θ-MnN (I4/mmm), +1.6% biaxial strain in the (001) plane; PBEsol+DMFT; largest long-lived d-shell local moment in the paramagnetic state 3.761 μ_B; max. d-shell μ_inst 3.928 μ_B
Li2InGaS4 (I-4); r²SCAN; mass density 3.170 g/cc; avg. NN distance r_NN 2.346 angstrom; a-axis length 5.640 angstrom; cell length c 10.76 angstrom; mean distance d_avg of the 4 nearest atoms from the Li site 2.436 angstrom
monoclinic ordered Ga₀.₇₅Al₀.₂₅Sb₀.₂₅P₀.₇₅ (#6); PBEsol; E_form -0.32 eV atom⁻¹
tetragonal SnZr₂ (#139); PBEsol (remark: without LO-TO splitting); highest phonon wavenumber at q = 0 (without LO–TO splitting) 197 cm^-1
rhombohedral CPbSiSn (#160); PBEsol; D(E) averaged from about 0.2 eV below to about 0.2 eV above E_F 0.293 states/eV per atom; average electron speed at the Fermi level 8.705 10⁵ m/s; Hill shear modulus 16.22 GPa; E_Hill 44.43 GPa; single-crystal elastic constant C11 110.7 GPa; single-crystal elastic constant C12 48.37 GPa
orthorhombic Cd₂HgS₄Sn (#25); HSE06 (remark: without LO-TO splitting); highest phonon wavenumber at q = 0 (without LO–TO splitting) 279 cm^-1
hexagonal ZrTe (zirconium monotelluride) (#187), (101̄0) biaxial strain, ε = +2.4%; rSCAN; D(E) averaged from about 0.2 eV below to about 0.2 eV above E_F 0.131 states/eV per atom; E_strain 14.81 meV atom⁻¹; mean in-plane stress σ_∥ (positive = tensile) 4.133 GPa
rhombohedral MgSe (magnesium selenide) (#160); r²SCAN; softest optical mode frequency at q = 0 (negative if unstable) 52.81 cm^-1; mean electronic dielectric constant ε_∞ 4.237; directionally averaged long-wavelength refractive index 2.058; optical birefringence (extraordinary minus ordinary) 0.015 [expt.: MgSe (phase not stated): refractive index = 2.42 (at 589 nm); MgSe (rock salt, Fm-3m): electronic permittivity = 5.9]
TiZn (P4/mmm); optB88-vdW; ρ_0λ within the basal plane 6.660 10⁻¹⁶ Ω m²; ρλ along the c-axis 14.36 10⁻¹⁶ Ω m²
tetragonal ordered Al₀.₅In₀.₅Te (#123); LAK; D(E) averaged from about 0.4 eV below to about 0.4 eV above E_F 0.387 states/eV per atom; mixing energy relative to InTe and AlTe in the Fm3̄m structure 57.53 meV atom⁻¹
trigonal Cd₃Mg₃S₅Te (#156); SevenNet-0 (machine-learned potential); mean atomic volume 26.1 Å^3/atom
monoclinic Br₃I₃K₂LiSc (#8); r2SCAN50; calculated E_gap 6.42 eV
rhombohedral ordered Hg₀.₄Zn₀.₆S₀.₈Se₀.₂ (#160); HSE06 (remark: doubtful: it includes the strain energy of another functional's geometry); E_form -0.61 eV atom⁻¹
monoclinic F₃NSr₃ (#11); HISS+SOC; calculated E_gap 3.14 eV
hexagonal AlB₄W (#191); HSE06; E_form -0.08 eV atom⁻¹
cubic ClK₂O₆Sc (#225); evGW0@r2SCAN; calculated E_gap 3.34 eV
tetragonal Al₂GaN₃ (#139), at 20 GPa; r2SCANh; calculated E_gap 4.65 eV [expt.: Al2GaN3 (alloy, P63mc): band gap = 4.87 eV (film, optical transmittance and reflectance)]
tetragonal CdGeK₂Te₄ (#82); PBEsol; electron effective mass 2.87 m_e
trigonal Ir₂NiSi₆ (#164); HSE06; calculated E_gap 0.00 eV
Li3Cl2At (Imm2), -1.2% biaxial strain in the (001) plane; PBEsol; mean atomic volume 24.2 Å^3/atom
orthorhombic CaCdMg₂O₄ (#65); r²SCAN; distance from magnesium to the furthest atom in its first coordination sphere 2.269 angstrom
monoclinic ordered Y₂In₁.₅Ga₀.₅Se (#6), +0.8% uniaxial deformation along [010]; PET-OMat-S (machine-learned potential); softest optical mode frequency at q = 0 (negative if unstable) 59.43 cm^-1
rhombohedral ordered In₀.₅Ga₀.₅S (#160); r2SCAN+D3(BJ); E_form -0.75 eV atom⁻¹
trigonal ordered PtS₁.₂₅Te₀.₇₅ (#156); r2SCAN+rVV10 (remark: without LO-TO splitting); highest phonon wavenumber at q = 0 (without LO–TO splitting) 327 cm^-1
cubic AuCu₄Hf (#216), (001) biaxial strain, ε = +1%; PBEsol; mean atomic volume 13.6 Å^3/atom
cubic C₆Cs₂N₆RuZn (#225); PBEsol+DMFT; largest long-lived d-shell local moment in the paramagnetic state 0.000 μ_B; max. d-shell μ_inst 1.365 μ_B
BaSbAsO6 (P312); HSE06; mean atomic volume 14.6 Å^3/atom
β-cristobalite silicon(IV) oxide (#122), (001) biaxial strain, ε = +0.8%; r2SCANh; calculated lowest direct bandgap 7.385 eV; E_strain -0.049 meV atom⁻¹; mean in-plane stress σ_∥ (positive = tensile) 0.276 GPa [expt.: unstrained SiO2 (P42/mnm): optical gap = 8.75 eV (single crystal, 290 K, optical absorption threshold)]
Ag2CoSn (P63/mmc); r²SCAN (remark: doubtful); E_form 0.27 eV atom⁻¹
triclinic BaCaSn (#2); r2SCAN+SOC; D(E) averaged from about 0.4 eV below to about 0.4 eV above E_F 0.754 states/eV per atom
tetragonal AuCMnSc₂ (#123), at 4 GPa; AM05 (remark: not the ground state); D(E) averaged from about 0.2 eV below to about 0.2 eV above E_F 0.774 states/eV per atom; spin polarization near the Fermi level -26.18 %; largest local magnetic moment (spin contribution) 2.388 μ_B
rhombohedral TiSe₂ (titanium(IV) selenide) (#160); r²SCAN; D(E) averaged from about 0.2 eV below to about 0.2 eV above E_F 0.505 states/eV per atom; average electron speed at the Fermi level 1.374 10⁵ m/s